First-principles data

CuNb2S5O (P1, No. 1) / PET-OMAD-S (machine-learned potential) (remark: without LO-TO splitting) / highest phonon wavenumber at q = 0 (without LO–TO splitting) 628 cm^-1
Ba2SH2 (I4/mmm, No. 139) / WC / calculated VBM–CBM gap 2.21 eV
KGdPo2 (P63/mmc, No. 194) / LDA+U / calculated VBM–CBM gap 0.70 eV
Ti3W3Ge2Si (P-62m, No. 189) / HSE06 / average volume per atom 15.3 Å3/atom
MgCdGe2P4 (I-4) / PET-OMat-S (machine-learned potential) / polycrystalline shear modulus in the Voigt-Reuss-Hill approximation 34.34 GPa / Hill-averaged Young's modulus 87.25 GPa / C11 99.19 GPa / C12 46.92 GPa / C13 48.66 GPa / C33 84.69 GPa
MgSiPBi (I212121, No. 24) / DD-r2SCANH / calculated smallest valence-to-conduction band gap at the same k-point 0.996 eV
TiMo (Fd-3m) / HSE06 / electronic density of states near the Fermi level (within about 0.2 eV) 1.170 states/eV per atom / average v_F 4.923 10⁵ m/s
ScPd2ZnGa2 (P-3m1, No. 164), on the lattice of ScPd2AgGa2 / r2SCAN / mean distance to the closest neighbouring atom 2.658 Å / ⟨d_NN⟩ (Zn site, 14-fold coordination) 2.883 Å
BeHgS2 (P-4m2, No. 115), -0.75% uniaxial strain along [001] / r2SCAN / energy difference ΔE with respect to the unstrained lattice 0.241 meV atom⁻¹ / uniaxial normal stress (compression negative) -0.509 GPa
Au (R-3m) / RPA@r2SCAN / structural energy difference ΔE relative to the fcc phase 19.32 meV atom⁻¹
Li2CdSnBr6 (R3, No. 146), +0.75% biaxial strain in the (10-10) plane / rev-vdW-DF2 / calculated smallest valence-to-conduction band gap at the same k-point 2.568 eV
Ag2RaSiS4 (I-42m, No. 121) / PBEsol / m_e* 0.21 m0
InAlPSb (P21/m, No. 11) / r2SCAN / electronic density of states near the Fermi level (within about 0.2 eV) 0.291 states/eV per atom
Cd2Si2PSbAs2 (C2, No. 5) / PBEsol / lowest zone-centre optic mode frequency (negative when imaginary) 44.12 cm^-1
Sm2Rh6BC (Fm-3m, No. 225) / PBEsol / total magnetic moment per atom 0.98 μ_B/atom
HfZr2Al (I4/mmm) / PBEsol / C13 75.05 GPa / C33 157.3 GPa / C44 72.33 GPa / ħω_p (directional average) 3.992 eV / intraband plasma energy for polarisation parallel to the basal plane 4.431 eV / bare c-axis plasma frequency ω_p,c 2.921 eV
CaWO4 (I41/a), at 6 GPa / r2SCANh / average volume per atom 12.3 Å3/atom [experiment: CaWO4 (I41/a) at ambient pressure: volume 13.03 Å³/atom (diffraction)]
ordered GaP0.5As0.5 (P3m1, No. 156), -0.5% biaxial strain in the (0001) plane / PBEsol / average volume per atom 21.2 Å3/atom
BaCuAlSi2 (I-4m2, No. 119) / HSE06 / calculated VBM–CBM gap 0.00 eV
Ba2ScO3Cl (P4/nmm, No. 129) / r2SCAN+D3(BJ) (remark: without LO-TO splitting) / highest phonon wavenumber at q = 0 (without LO–TO splitting) 627 cm^-1
Cd2TiO4 (C2/m, No. 12) / MACE-MPA-0+D3(BJ) (machine-learned potential) / lowest zone-centre optic mode frequency (negative when imaginary) -138.4 cm^-1
NbPd2Pt (P4/mmm, No. 123) / HSE06 / E_f -0.49 eV atom⁻¹
Cu3Au-type Pt3In, +2.4% uniaxial strain along [001] / PBEsol (remark: without LO-TO splitting) / highest phonon wavenumber at q = 0 (without LO–TO splitting) 186 cm^-1
SrInAlGe2 (P3m1, No. 156) / HSE06 / bulk modulus 52 GPa